Calculated properties

At the MACE-MPA-0 (machine-learned potential) level, orthorhombic TiMo (Cmmm) shows a Hill-averaged shear modulus GH of 53.52 GPa, a polycrystalline Young's modulus (Hill) of 146.1 GPa, an isotropic Poisson ratio (VRH) of 0.365, a longitudinal wave speed cL in a polycrystal of 5.805 km s⁻¹, a polycrystalline shear wave velocity of 2.677 km s⁻¹ and an elastic-constant Debye temperature TD of 356.4 K.
At the GGA-PBE level, monoclinic Sb2FeAlO6 (C2/m) (remark: doubtful) shows a largest atomic spin magnetic moment of 2.067 μB.
At the GGA-PBE level, tetragonal BaPd2P2 (P4/mmm) shows an E_form of -0.80 eV/atom.
According to PET-OMat-S (machine-learned potential), orthorhombic FeNiGe2 (Pmc21) has a mean atomic volume of 13.4 Å3/atom.
At the MACE-MPA-0 (machine-learned potential) level, Sn3Si7 (R3m) shows a C44 of 28.57 GPa.
At the MS2 level, wurtzite aluminium antimonide shows a mean atomic volume of 29.3 Å3/atom. In the lab, AlSb (F-43m) shows a volume of 28.86 Å³/atom (diffraction).
According to PBE+U, GdTl9S6 (I4/m) has a net magnetization of 0.44 Bohr magnetons per atom.
According to PET-OMat-S (machine-learned potential), monoclinic MoCrC2Te2 (P2/m) has a mean atomic volume of 16.7 Å3/atom.